Compound & Symmetry & Case & Theory & Remark & Result & experiment \\
\hline
RuPSe & P2$_1$/c & under biaxial strain of +1.5% in the (001) plane & MN12-SX & - & computed lowest direct band-gap energy E$_{dir}$ 1.535 eV & - \\
Na$_2$LiTaS$_4$ & P$\bar{4}$2m & - & DFT (LDA) & - & effective mass of electrons 1.55 m0 & - \\
SnSi$_3$S$_4$Te$_4$ & P1 & - & HSE06+D3(BJ) & - & reciprocal of the direction-averaged inverse hole effective mass 1.365 m0; alloy formation enthalpy from the P21/c parent compounds SiSTe and SnSTe 1.530 meV/atom & - \\
La2Mn2O3Te2 & I4/mmm & -2.4% biaxial strain in the (100) plane, other dimensions held & LDA+U & - & net spin moment 0.00 μB per atom & - \\
LaLu3N2Se2F2 & Cm & +1% biaxial strain in the (010) plane & DFT-PBEsol & - & computed band gap 1.45 eV & - \\
Heusler Co$_2$FeSi & - & under uniaxial strain of -1.2% in the [001] direction & DFT-HSE06 & - & average DOS within approximately ±0.2 eV of the Fermi level 0.115 states/eV per atom; spin polarisation near the Fermi level 100 %; maximum local spin moment 3.310 Bohr magnetons; energy difference ΔE with respect to the unstrained lattice 1.351 meV/atom; uniaxial stress (tension positive) -3.245 GPa & unstrained Co2FeSi (L2_1 full Heusler, Fm-3m): ordered moment = 2.6 μB (for Fe, 300 K, XMCD at L2) \\
KTlCu$_2$Br$_4$ & I222 & - & DD-RSH-CAM & - & computed band gap 5.17 eV & - \\
Ti3Mo3AgCu & R3 & - & DFT-PBEsol & without LO-TO splitting & maximum zone-center phonon frequency (no LO-TO splitting) 290 cm^-1 & - \\